Nb1 P1 Ru1 (F-43m, cubic) by DFT (LDA) -> mean atomic volume 16 Å3/atom
Hf1 S3 Se1 Zr1 (Pm, monoclinic), +2% uniaxial strain along [001] by DFT (LDA) -> mean atomic volume 22 Å3/atom
alpha-Sn by DFT-PBEsol -> mean atomic volume 35 Å3/atom [experimental value: volume 34.19 Å³/atom (diffraction)]
Se2 Te1 Y2 (Immm, orthorhombic) by DFT-PBEsol -> mean atomic volume 31 Å3/atom
Be2TeO (P-4m2) by DFT-r2SCAN -> mean atomic volume 14 Å3/atom
Hf1 S4 Sr2 (Pbam, orthorhombic) by PET-OMAD-S (machine-learned potential) -> mean atomic volume 24 Å3/atom
In1 Y10 Zn1 (I4/mmm, tetragonal) by SevenNet-0 (machine-learned potential) -> mean atomic volume 30 Å3/atom
Cs1 Mg2 Na1 P2 (P4mm, tetragonal) by DFT-PBEsol -> mean atomic volume 26 Å3/atom
YAgSeTe (R-3m) by DFT-PBEsol -> mean atomic volume 26 Å3/atom
Lu3 Mg1 O1 (Pm-3m, cubic), +3% biaxial strain in the (111) plane by DFT-r2SCAN -> mean atomic volume 22 Å3/atom
Be2 Se3 Te1 Zn2 (C2, monoclinic) by DFT-r2SCAN -> mean atomic volume 21 Å3/atom
Ca5 Nb1 O6 (C2/m, monoclinic) by DFT-r2SCAN -> mean atomic volume 13 Å3/atom
Hg1 O4 W1 (C2/c, monoclinic) by r2SCAN+D3(BJ) -> mean atomic volume 13 Å3/atom [experimental value: volume 13.47 Å³/atom (295 K, diffraction)]
In2Ga4PBi5 (P3m1) by DFT-HSE06 -> mean atomic volume 32 Å3/atom
Nb4 Pt1 (Fmmm, orthorhombic) by DFT-HSE06 -> mean atomic volume 17 Å3/atom
Al1 O3 Y1 (Imma, orthorhombic), -2% uniaxial strain along [100] by PET-MAD-S 1.6 (machine-learned potential) -> mean atomic volume 10 Å3/atom [experimental value: unstrained Al1 O3 Y1 (P63/mmc): volume 12.34 Å³/atom (diffraction)]